First-principles data

| formula | space group | case | method | result | observed |
|---|---|---|---|---|---|
| LuAgSe2 | P-42_1m | gap: HSE06, wavelength: 589, thickness: 500 | r²SCAN with independent particles and HSE06's gap, at long wavelengths | zero-frequency IPA refractive index n(0) 2.77; long-wavelength birefringence in the independent-particle approximation 0.071 | - |
| InGaI2 | Amm2 | - | HSE | computed smallest valence-to-conduction band separation at the same k-point 1.76 eV | - |
| CsIr2As2 | I4/mmm | - | r²SCAN | lowest principal value of ρ_e-ph at 300 K from the r2SCAN functional 20.65 μΩ-cm; resistivity ratio of the least conductive to the most conductive direction at the r2SCAN level 5.79; ρ_ph(77 K) from Ziman's formula with r2SCAN 5.10 μΩ-cm; r2SCAN phonon-limited TCR at 300 K 0.36 % per K; τ_Drude (300 K, r2SCAN) 15.7 fs; Drude plasma frequency calculated with r2SCAN 3.31 eV | - |
| NaMnSb | Cmcm | - | r²SCAN+rVV10 | maximum local moment m_max 4.13 μ_B; μ_0M 0.00 T; E(lowest non-FM order) − E(FM) -324.9 meV per magnetic atom | NaMnSb (P4/nmm): ordered moment = 4.08 μB (powder, for Mn, 24 K, neutron diffraction) |
| ThO(CO3) | Amm2 | - | r²SCAN+rVV10 | net magnetization 0.0 μB per atom | - |
| RbN4Br | I4/mmm | - | HSE | computed smallest valence-to-conduction band separation at the same k-point 4.25 eV | - |
| CsSb2F7 | C2 | - | PBE0 | ΔH_f -2.5 eV per atom | - |
| Cs2BiH | Cmcm | - | r²SCAN | computed Kane energy at the minimum direct band gap 0.61 eV; computed optical absorption edge minus bandgap 0.63 eV | - |
| LiCuCN2 | Cmme | - | r²SCAN | ΔH_f -0.2 eV per atom | - |
| TaBO4 | I4_1/a | - | r²SCAN | clamped-ion dielectric permittivity ε(∞) 5.30; wavenumber of the softest optical phonon 165 cm⁻¹; maximum zone-center phonon frequency with LO-TO splitting 1050 cm⁻¹; negative-permittivity bandwidth in the 770–1250 cm⁻¹ range 133 cm⁻¹ | - |
| RbPbSb | Imm2 | temperature: 600, doping: 20 | r²SCAN | computed band gap with SOC (negative for band overlap) 0.34 eV | - |
| CaMn2Bi2 | P2_1/m | - | HSE | computed band gap E_g 0.4 eV | - |